Simulation summary

Compound & Space group & Case & Method & Remark & net spin moment [μB/atom] & expt. \\
\hline
orthorhombic TaCrN$_{2}$ & No. 44 & using the TaNbN$_{2}$ cell parameters & PBEsol & - & 0.24 & - \\
NiSnO2Cl2 & - & sheet & revPBE & - & 0.33 & - \\
vanadium diselenide & - & atomically thin sheet, +2.4% in-plane biaxial strain & HSE06 & not the ground state; doubtful & 0.36 & - \\
monoclinic MgMnSeTe & No. 6 & [001] axis strained by +2%, remaining dimensions unchanged & PBEsol & - & 0.00 & - \\
CoNiB & Ima2 & +1.6% biaxial strain in the (001) plane, other dimensions held & PBEsol & - & 0.16 & - \\
α-manganese sulfide & No. 225 & - & WC & not the ground state & 2.16 & - \\
orthorhombic Fe$_{2}$PtNi & No. 65 & -1% (010) biaxial strain & PBEsol & - & 1.58 & - \\
stannite Cu2MnSnS4 & I-42m & +0.75% biaxial strain in the (100) plane & WC & - & 0.62 & unstrained Cu2MnSnS4 (I-42m): saturation moment per atom = 0.5875 μB (in a saturating field, 1.4 K, vibrating-sample magnetometry) \\
La2Co3 & Cmce & +2.4% uniaxial strain along [001] & LDA & - & 0.40 & - \\
orthorhombic KVOTe & No. 25 & - & PBEsol & - & 0.59 & - \\
rhombohedral bismuth ferrite & No. 161 & - & rSCAN & not the ground state & 0.93 & BiFeO3 (perovskite): saturation moment per atom = 0.01 μB (in a saturating field, 5 K, weak ferromagnetism of canted antiferromagnet, epitaxial film, SQUID magnetometry) \\
cubic KMnH$_{3}$ & No. 221 & AFM, alternating (111) planes & PBEsol & - & 0.00 & - \\
ScMn2Sb2 & P-3m1 & +2.4% biaxial strain in the (0001) plane, other dimensions held & AM05 & - & 0.00 & - \\
orthorhombic BaSnRu$_{2}$O$_{6}$ & No. 44 & - & PBE & - & 0.22 & - \\
CrO & P42/mmc & - & PBEsol & - & 0.00 & - \\
trigonal Pd$_{2}$CoAl & No. 156 & pressurized to 2.5 GPa & PBEsol & - & 0.38 & - \\
Sr3Eu2Rh14B10 & Fmmm & - & PBE+U & - & 0.48 & - \\
orthorhombic Ru$_{5}$CoSi$_{2}$Ge & No. 38 & - & PBE & - & 0.19 & - \\
VZrSe$_{4}$ & - & atomically thin sheet & PBE+rVV10L & - & 0.19 & - \\
mu-phase Ta$_{7}$Fe$_{6}$ & - & +1.6% (0001) biaxial strain & PBE & - & 0.51 & - \\
cubic VNiSi & No. 216 & - & PBEsol & - & 0.29 & - \\
cubic NiHgF$_{3}$ & No. 221 & AFM, alternating (110) planes & BLYP+U & - & 0.00 & - \\
orthorhombic Cu$_{2}$MnSn & No. 63 & -2.25% (100) biaxial strain & WC & - & 0.88 & unstrained Cu2MnSn (Fm-3m): saturation moment per atom = 1.02 μB (printed as average moment per Mn atom) \\
HfO6Pb2Ru & I4mm, No. 107 & in the unit cell of Pb2HfZrO6 & PBEsol & - & 0.20 & - \\
Mn2Ge2Se3Te & Pm & -2.4% uniaxial strain along [100] & SCAN & - & 1.24 & - \\
trigonal Fe$_{3}$CoPtNi & No. 156 & -1.5% (0001) biaxial strain & r2SCAN & - & 1.81 & - \\
FeAg & R-3m & +0.8% biaxial strain in the (10-10) plane & LDA & - & 1.38 & - \\
rhombohedral BaCo$_{2}$As$_{2}$O$_{8}$ & No. 148 & - & PBE+U & - & 0.46 & - \\
monoclinic Gd$_{4}$Ni$_{3}$C$_{5}$ & No. 12 & - & PBE+U & - & 2.41 & - \\
tetragonal Co$_{2}$Cu & No. 123 & - & TPSS & - & 1.21 & - \\
molybdenum trichloride & - & atomically thin sheet & PBE & not the ground state & 0.25 & - \\
MnFeNi2 & Imm2 & +1% biaxial strain in the (001) plane & PBEsol & - & 0.00 & - \\